First-principles data

YGaAlN3 (Imm2) | PET-OMat-S (machine-learned potential) | mean atomic volume 11 Å³/atom
Pb₂AlNbO₆ (#25), -0.75% biaxial strain in the (001) plane | PET-MAD-S 1.6 (machine-learned potential) | mean atomic volume 12 Å³/atom
Ba₂TiSnO₆ (#225) | PET-OMAD-S+D3(BJ) (machine-learned potential) | mean atomic volume 13 Å³/atom
zinc-blende BeSe (F-43m) | GGA-PBEsol | mean atomic volume 17 Å³/atom
VMoGe₄ (#11), -2% uniaxial strain along [100] | SevenNet-0 (machine-learned potential) | mean atomic volume 16 Å³/atom
calcium ruthenium trioxide (CaRuO₃) (#63) | SevenNet-0 (machine-learned potential) | mean atomic volume 12 Å³/atom [observed: CaRuO3 (Pnma): volume 11.29 Å³/atom (diffraction)]
CoNiSi₄ (#123), +1.5% biaxial strain in the (001) plane | GFN1-xTB (tight binding) | mean atomic volume 14 Å³/atom
Ni6In2BiSb (Pmm2), +1% biaxial strain in the (100) plane | r²SCAN | mean atomic volume 16 Å³/atom